Ba2LaCu2TaO8 (P4/mmm): theory against experiment

### Lattice constant c
| source | value | notes |
|---|---|---|
| r2SCAN | 12.06 Å | calculated |
| PBEsol | 11.9 Å | calculated |
| PBE | 12.25 Å | calculated |
| lab | 12.052 Å | diffraction |

### Lattice constant a
| source | value | notes |
|---|---|---|
| r2SCAN | 3.973 Å | calculated |
| PBEsol | 3.954 Å | calculated |
| PBE | 4.004 Å | calculated |
| lab | 3.967 Å | diffraction |

### Volume
| source | value | notes |
|---|---|---|
| r2SCAN | 13.59 Å³/atom | calculated |
| PBEsol | 13.3 Å³/atom | calculated |
| MACE-MPA-0 (machine-learned potential) | 14.11 Å³/atom | calculated |
| HSE06 | 13.59 Å³/atom | calculated |
| lab | 13.55 Å³/atom | diffraction |